Simulation summary

PBE+D3(BJ) predicts that InS (P-6m2) has a cell volume per atom of 26.2 Å³/atom. In the lab, InS (Pnnm) shows a volume of 23.29 Å³/atom (diffraction).

RPBE gives Ga2BP3 (Imm2) (+1.5% (001) biaxial strain) an effective mass of electrons of 0.34 mₑ.

DFT (LDA) predicts that SnSi2CO8 (P-4m2) (remark: doubtful) has a hole effective mass m_h* harmonically averaged over directions of 1.829 mₑ.

DFT (PBE) predicts that SrCr2P2 (Cccm) has a formation energy from the elements of -0.29 eV/atom.

PBE+D3(BJ) predicts that 1T-NbSe2 (-3% equibiaxial strain in (0001), other strain components zero) has an average nearest-neighbour interatomic distance of 2.576 angstrom, a shortest Nb–X distance (X in the first shell) of 2.576 angstrom and a maximum distance from Nb to its first-shell neighbors of 2.576 angstrom.

SevenNet-l3i5 (machine-learned potential) predicts that HgZn2O3 (Cm) has a cell volume per atom of 14.2 Å³/atom.

DFT (PBEsol) predicts that PtIrNi2Si4 (Pm) has a ⟨d⟩ from the Ir site to its 10 NNs of 2.590 angstrom.

SevenNet-0 (machine-learned potential) gives PbSnHfZrO6 (F-43m) a formation energy from the elements of -2.44 eV/atom.

DFT (PBEsol) gives MnZn3SeTe3 (Amm2) (at 4 GPa) a maximum atom-resolved spin moment of 4.056 μB.

PET-OMat-S (machine-learned potential) gives Ta3W3N4 (P4mm) a cell volume per atom of 11.9 Å³/atom.

rSCAN gives Hf2HgN2 (P4mm) an average DOS within approximately ±0.2 eV of the Fermi level of 0.401 states/eV per atom.

PBE+D3(BJ) gives Cu2Cl3 (R-3c) a net magnetic moment μ of 0.20 Bohr magnetons per atom.

MACE-MPA-0 (machine-learned potential) gives HfSnSi2O8 (Pm) (remark: without LO-TO splitting) a highest optical phonon frequency at Γ of 853 1/cm.

Stillinger-Weber (force field) predicts that Zn6S3SeTe2 (Pmm2) has a cell volume per atom of 23.3 Å³/atom.

PET-OMat-S (machine-learned potential) predicts that L21 NbFe2Al (-1.5% (001) biaxial strain) has an elastic strain energy of 8.367 meV atom⁻¹ and a half-trace of the in-plane stress tensor (compression negative) of -7.039 GPa.

DFT (PBE) gives LiHTa2O6 (R3) a cell volume per atom of 9.9 Å³/atom.

PET-OMat-S (machine-learned potential) predicts that ZnGeN2 (Ima2) (remark: without LO-TO splitting) has a highest optical phonon frequency at Γ of 826 1/cm. Experimentally, ZnGeN2 (Pna21) has a highest zone-centre phonon of 785.9 cm⁻¹ (single crystal, polarized micro-Raman).

DFT (PBEsol) predicts that 4H-SiC (+2.4% [1-100] uniaxial strain) has a frequency of the lowest Γ-point optical mode (negative values denote imaginary frequencies) of 186.2 1/cm and a mean high-frequency relative permittivity of 7.248. As measured, unstrained SiC (4H, P63mc) has an electronic permittivity of 6.78 (along c).

DFT (r2SCAN) gives zincblende Si0.5Ge0.5 a cell volume per atom of 21.5 Å³/atom.

DFT (PBE) gives bcc Ta a VRH Poisson's ratio of 0.353, a longitudinal wave speed c_L in a polycrystal of 4.221 km/s, a transverse sound velocity v_t of the polycrystalline aggregate of 2.010 km/s and a Debye temperature Θ_D from the average sound velocity of 255.4 K. In the lab, Ta (Im-3m) shows a Poisson's ratio of 0.35 (bcc, soft annealed), a longitudinal speed of sound of 4240 m/s (bcc (A2)), a transverse speed of sound of 2036 m/s, or 2.036 km/s (293 K) and a Debye temperature of 230 K (bcc, calorimetric).

DFT (PBEsol) predicts that SrGeTeS6 (P-31m) (remark: doubtful: it includes the strain energy of another functional's geometry) has a formation energy from the elements of -0.36 eV/atom.

PET-OMat-S (machine-learned potential) predicts that ScTaIn2 (Cmmm) has a cell volume per atom of 20.8 Å³/atom.

DFT (r2SCAN) gives Al3PAs2 (Imm2) (-1.5% uniaxial deformation along [010], cell otherwise fixed) (remark: doubtful) an effective mass of electrons of 0.31 mₑ.

DFT (PBE) predicts that Ti3Mo5CN7 (Cm) (+3.6% (010) biaxial strain) has an average DOS within approximately ±0.4 eV of the Fermi level of 0.393 states/eV per atom, an elastic strain energy of 51.16 meV atom⁻¹ and a half-trace of the in-plane stress tensor (compression negative) of 22.03 GPa.

GW (G₀W₀@LDA) predicts that cubic SrTiO3 has a calculated direct band gap of 3.674 eV. Experimentally, it has a smallest direct gap of 3.77 eV (cubic perovskite, single crystal, 300 K, spectroscopic ellipsometry).

DFT (PBEsol) gives tetrataenite (NiFe) (+2% [001] uniaxial strain) an average DOS within approximately ±0.2 eV of the Fermi level of 0.630 states/eV per atom, a mean Fermi speed of 4.500 10⁵ m/s, a DOS spin polarization near E_F of -31.18 %, a maximum atom-resolved spin moment of 2.540 μB, an elastic strain energy of 2.750 meV atom⁻¹ and an applied uniaxial stress (σ > 0 for tension) of 4.107 GPa. In experiments on unstrained Fe0.5Ni0.5 (alloy, Fm-3m), the ordered moment is 2.54 μB (single crystal, for Fe, 300 K, disordered, neutron scattering).

DFT (PBEsol) predicts that NbZrSi2O8 (P-4m2) has a density of 5.171 g/cm³, an average nearest-neighbour interatomic distance of 1.886 angstrom, an a of 3.350 angstrom, a cell length c of 10.54 angstrom and a ⟨d⟩ from the Si site to its 4 NNs of 1.848 angstrom.

DFT (PBE) predicts that Pb2Se2VO8Cl (P21) has a calculated energy band gap of 1.38 eV. Experimentally, Pb2Se2VO8Cl (monoclinic) has a band gap of 2.41 eV.

PET-OMat-S (machine-learned potential) gives CuAu-ordered Ga0.5Al0.5N (+1.5% (110) biaxial strain) a cell volume per atom of 11.4 Å³/atom.

SevenNet-0 (machine-learned potential) predicts that CrMoN2 (Pmm2) (-0.5% (001) biaxial strain) has an elastic strain energy of 0.832 meV atom⁻¹ and a half-trace of the in-plane stress tensor (compression negative) of -2.838 GPa.

DFT (LDA) gives NiCrO4 (Cmcm) a net magnetic moment μ of 0.25 Bohr magnetons per atom.

PET-MAD-S 1.6+D3(BJ) (machine-learned potential) predicts that Ca2NF (P-3m1) has a frequency of the lowest Γ-point optical mode (negative values denote imaginary frequencies) of 66.25 1/cm.